Computed values

Q: What does rSCAN give for a sheet of PbO?
A: The electron affinity is 1.84 eV.

Q: What does GGA-PBEsol give for HfTi2IrSi4 [Pm] (+1.2% biaxial strain in the (001) plane)?
A: The density of states within about 0.2 eV of the Fermi level is 0.497 states/eV per atom.

Q: What does HSE06@PBE give for spinel CdRh$_{2}$O$_{4}$?
A: The calculated smallest direct gap is 2.463 eV.

Q: What does GGA-PBEsol give for VMnAg$_{5}$ [Cm] (remark: not the ground state)?
A: The volume is 16.1 Å³/atom.

Q: What does GGA-PBE give for rhombohedral Sb (+1.2% (0001) biaxial strain)?
A: The volume is 32.1 Å³/atom.
As measured, unstrained Sb (R-3m) has a volume of 30.14 Å³/atom (diffraction).

Task: estimate the GGA-PBE result for NbNiAl$_{2}$ [I$\bar{4}$m2] (under +1.5% shear between [110] and [001]).
Answer: density of states within about 0.2 eV of the Fermi level 0.845 states/eV per atom and mean Fermi velocity 2.933 10⁵ m/s

Task: estimate the PET-OMat-S (machine-learned potential) result for CoRu [Cmme].
Answer: volume 12.9 Å³/atom

Task: estimate the GGA-PBEsol result for HfZrCN [R3m] (-0.8% (0001) biaxial strain).
Answer: lattice constant a 3.215 Å, lattice constant c 15.97 Å, density 10.31 g/cm³, mean distance to the nearest neighbour 2.272 Å, shortest distance from Zr to its first shell of neighbours 2.290 Å and longest distance from Zr to its first shell of neighbours 2.311 Å

Q: What does GGA-PBE give for YScGaN$_{3}$ [P3m1] (-2% (0001) biaxial strain)?
A: The lattice constant a is 3.203 Å, the lattice constant c is 7.853 Å, the density is 5.847 g/cm³, the mean distance to the nearest neighbour is 2.239 Å, the shortest distance from Y to its first shell of neighbours is 2.349 Å and the longest distance from Y to its first shell of neighbours is 2.352 Å.

Task: estimate the GGA-PBE result for LaTaO$_{4}$ [Cmc2$_{1}$] (under +2.4% shear between [100] and [010]).
Answer: calculated band gap 3.40 eV

Q: What does LAK give for a 2D sheet of GaSe (remark: without LO-TO splitting)?
A: The highest zone-center phonon is 321 cm-1.

Task: estimate the SCAN result for Ba$_{2}$HfZrO$_{6}$ [P4/mmm] (-1.6% (110) biaxial strain).
Answer: energy relative to the unstrained cell 8.847 meV/atom and mean in-plane stress, positive in tension -5.934 GPa

Q: What does HSE06@PBE give for LiH2N [P42/ncm]?
A: The calculated smallest direct gap is 4.880 eV.

Q: What does GGA-PBEsol give for Fe3O4 [F-43m]?
A: The formation energy is -1.19 eV/atom.
Experimentally, Fe3O4 (magnetite, α, Fd-3m) has a formation enthalpy of -1118.4 kJ/mol (298 K).

Task: estimate the PET-MAD-S 1.6 (machine-learned potential) result for Ag$_{2}$GaAlTe$_{4}$ [I$\bar{4}$] (remark: without LO-TO splitting).
Answer: highest zone-center phonon 294 cm-1

Task: estimate the GGA-PBEsol result for rutile WO$_{2}$.
Answer: density 10.87 g/cm³, mean distance to the nearest neighbour 1.967 Å, lattice constant a 4.963 Å, lattice constant c 2.678 Å and mean distance from the W site to its 6 nearest neighbours 2.017 Å
In experiments on WO2 (monoclinic, P21/c), the density is 10.8 g/cm³ (298 K).